Calculations on ordered Al0.75In0.25P in P-43m, #215 ((001) plane strained biaxially by +1%) with GFN1-xTB (tight binding) (remark: without LO-TO splitting) yield a top optical phonon of 355 cm⁻¹.
With DFT (r2SCAN), we obtain for Na2Cu4S3 in C2/m, #12 ((010) plane strained biaxially by -1.2%) a longest distance from Cu to its first shell of neighbours of 2.795 Å and a strain normal to the (010) plane of 0.678 %.
Calculations on GeSi2N4 in Pm, #6 ((100)-plane biaxial strain: -3%, cell clamped out of plane) with DFT-PBEsol yield a mean distance to the nearest neighbour of 1.724 Å, a shortest distance from N to its first shell of neighbours of 1.694 Å and a longest distance from N to its first shell of neighbours of 1.806 Å.
With PET-OMat-S (machine-learned potential), we obtain for MgZnSSe in P3m1, #156 (remark: without LO-TO splitting) a top optical phonon of 333 cm⁻¹.
Calculations on Au3Cu3Sn2 in Amm2, #38 (ε_[100] = +4.5%, uniaxial) with DFT-PBEsol (remark: doubtful) yield an energy relative to the unstrained cell of 4.294 meV/atom.
Calculations on TaW2N3 in P-6m2 with rSCAN yield a theoretical band gap of 0.00 eV.
Calculations on GdScTe2 in R-3m, #166 with SevenNet-0 (machine-learned potential) (remark: without LO-TO splitting) yield a top optical phonon of 200 cm⁻¹.
With PET-OMat-S (machine-learned potential), we obtain for Mg2LaNi9 in R-3m, #166 ((0001) plane strained biaxially by +1%) an energy relative to the unstrained cell of 1.934 meV/atom and a mean in-plane stress, positive in tension of 2.235 GPa.
Calculations on NiAl in R-3m, #166 with DFT-PBE yield a lowest optical phonon at the zone centre (negative if imaginary) of 191.8 cm⁻¹.
With DFT-PBE, we obtain for NaLiTaNbO6 in R3 (+1.2% uniaxial strain along [0001]) a mean transverse strain of -0.043 %.
Calculations on WReSnSe6 in Cm, #8 ((001) plane strained biaxially by -2%) with PBE+D3(BJ) yield a lattice constant a of 11.76 Å, a lattice constant b of 3.114 Å, a lattice constant c of 10.60 Å, a density of 8.558 g/cm³, a mean distance to the nearest neighbour of 2.571 Å and a shortest distance from W to its first shell of neighbours of 2.522 Å.
With DFT-PBEsol, we obtain for BiAlO3 in R3m a theoretical band gap of 0.73 eV.
Calculations on ordered FeSn0.25Ge1.75 in Amm2, #38 with DFT-PBEsol yield an energy of formation of -0.13 eV per atom.
Calculations on AuAg2Sn in Ama2, #40 with SevenNet-l3i5 (machine-learned potential) yield a bulk modulus of 69 GPa.
Calculations on LaIr3Ge2 in P6/mmm, #191 with DFT-PBEsol (remark: without LO-TO splitting) yield a top optical phonon of 272 cm⁻¹.
Calculations on Hg2Ge2N3Cl3 in R3, #146 with PET-OMAD-S (machine-learned potential) (remark: without LO-TO splitting) yield a top optical phonon of 721 cm⁻¹.
Calculations on MoGeSi in Cmmm, #65 (uniaxial strain ∥ [001]: +2.4%, transverse dimensions constant) with optB88-vdW yield a density of states within about 0.2 eV of the Fermi level of 0.146 states/eV per atom.
Calculations on PbV2O6 in Pnma, #62 with DFT-PBEsol yield a hole mass (harmonic mean over directions) of 1.675 m_e.
With PET-OMat-S (machine-learned potential), we obtain for Fe3Co2 in I4/mmm (+0.75% biaxial strain in the (001) plane) an energy relative to the unstrained cell of 0.967 meV/atom and a mean in-plane stress, positive in tension of 1.797 GPa.
With vdW-DF-cx, we obtain for SnZnS2 in P4mm, #99 a lowest optical phonon at the zone centre (negative if imaginary) of -57.96 cm⁻¹.
Calculations on PbCdSeTe in P3m1, #156 with r²SCAN+rVV10 yield a mean electron mass of 0.35 electron masses.
Calculations on zinc-blende MgS with PBEsol+D3(BJ) yield a bulk modulus of 63 GPa. As measured, MgS (Fm-3m) has a bulk modulus of 78.9 GPa (powder, high-pressure equation of state).
Calculations on CSi3 in P-4m2, #115 with DFT-PBEsol yield a density of states within about 0.2 eV of the Fermi level of 0.152 states/eV per atom and a mean Fermi velocity of 4.044 10⁵ m/s.
Calculations on LuScSi2O7 in C2/c, #15 with DFT-PBEsol yield a mean electron mass of 2.64 electron masses.